DFT results

Q: What does MACE-MPA-0 (machine-learned potential) give for Ta$_3$Nb$_3$CN$_2$ [#156]?
A: The volume is 13.6 Å³/atom.

Task: estimate the r²SCAN result for cadmium indium telluride [#42].
Answer: volume 36.2 Å³/atom
Measurements on CdIn2Te4 (I-4) find a volume of 34.10 Å³/atom (diffraction).

Task: estimate the PBE result for D022 tantalum trialuminide [#139].
Answer: volume 16.0 Å³/atom
In the lab, it shows a volume of 15.75 Å³/atom (293 K, diffraction).

Task: estimate the PBE result for In5AlN6 [P3m1].
Answer: volume 15.2 Å³/atom

Q: What does LDA give for ordered Mg$_{0.375}$Zn$_{0.625}$S [#6] ((100) biaxial strain, ε = +1%)?
A: The volume is 20.1 Å³/atom.

Q: What does Stillinger-Weber (force field) give for Cd2Zn2S3Te [P3m1]?
A: The volume is 24.2 Å³/atom.

Q: What does SCAN give for In$_2$AlP$_2$Sb [#44] (uniaxial strain ∥ [001]: +2%)?
A: The volume is 26.7 Å³/atom.

Task: estimate the PBEsol result for YBa2NbO6 [P4/mmm].
Answer: volume 15.1 Å³/atom
Experiment gives YBa2NbO6 (Fm-3m) a volume of 14.99 Å³/atom (diffraction).